Simulation summary

## kesterite Cu2ZnGeS4 (space group I-4), +2% biaxial strain in the (100) plane
r²SCAN+rVV10 results
strain energy per atom: 4.493 meV per atom
average in-plane stress (tensile positive): 1.946 GPa

## CaMg3Sc2Ag6 (space group I4mm)
GGA-PBEsol results
electronic DOS in a window of about ±0.4 eV centered on the Fermi energy: 0.536 states/eV per atom
GH: 22.10 GPa
Hill-averaged Young's modulus: 59.83 GPa
highest phonon frequency at q = 0 for the cell used in the calculation: 234.9 1/cm
mixing energy relative to Ca2ScAg3 and Mg2ScAg3 in the P4/mmm structure: 11.49 meV per atom
isotropic Poisson ratio (VRH): 0.354

## hexagonal BiSeI (space group #186)
DD-RSH-CAM results
calculated smallest direct gap: 2.380 eV
measured: BiSeI (Pnma): smallest direct gap = 1.39 eV (film, room-temperature photoluminescence peak)

## trigonal ZnSnTeO6 (space group #149)
MACE-MPA-0 (machine-learned potential) results
GH: 43.20 GPa
Hill-averaged Young's modulus: 115.1 GPa
second-order elastic constant C11: 239.5 GPa
second-order elastic constant C12: 119.6 GPa
second-order elastic constant C13: 56.94 GPa
second-order elastic constant C33: 144.4 GPa

## orthorhombic K2AuBr2Cl2 (space group #65)
r²SCAN results
ρ: 3.796 g/cm^3
mean nearest-neighbor separation: 2.705 angstrom
a: 9.857 angstrom
unit-cell edge length b: 10.78 angstrom
lattice constant c: 4.166 angstrom
average distance from Br to the nearest atom: 2.585 angstrom

## Bi-I
PET-OMAD-S (machine-learned potential) results
second-order elastic constant C44: 16.79 GPa
isotropic Poisson ratio (VRH): 0.316
polycrystalline longitudinal sound velocity: 2.300 km s⁻¹
polycrystalline transverse sound velocity: 1.193 km s⁻¹
θD from the mean sound velocity: 122.2 K
measured: C44 = 11.5 GPa (at 290 K, by ultrasonic pulse echo overlap, on a single crystal), Poisson's ratio = 0.33 (isotropic), longitudinal speed of sound = 2.18 km/s (polycrystal, 293 K), transverse speed of sound = 1.1 km/s (polycrystal, 293 K), Debye temperature = 119 K (0 K)

## orthorhombic Pb2ZnO3 (space group #71)
DFT-LDA results
average volume per atom: 14.7 Å^3/atom

## tetragonal ordered LaIn0.5Ga0.5 (space group #123)
r²SCAN results
a: 3.840 angstrom
lattice constant c: 7.831 angstrom
ρ: 6.649 g/cm^3
mean nearest-neighbor separation: 3.316 angstrom

## trigonal Ag2HfP2 (space group #164)
r²SCAN results
remark: without LO-TO splitting
maximum zone-center phonon frequency (no LO-TO splitting): 300 1/cm

## orthorhombic ordered Zn0.75Cd0.25Te (space group #38)
SevenNet-l3i5 (machine-learned potential) results
remark: without LO-TO splitting
maximum zone-center phonon frequency (no LO-TO splitting): 177 1/cm

## BeZn2Te3 (space group P3m1), at 1 GPa
GGA-PBEsol results
remark: without LO-TO splitting
maximum zone-center phonon frequency (no LO-TO splitting): 477 1/cm

## orthorhombic NbMo2Si6 (space group #21)
SevenNet-0 (machine-learned potential) results
lowest optical-branch frequency at the BZ center (negative for an imaginary mode): 93.58 1/cm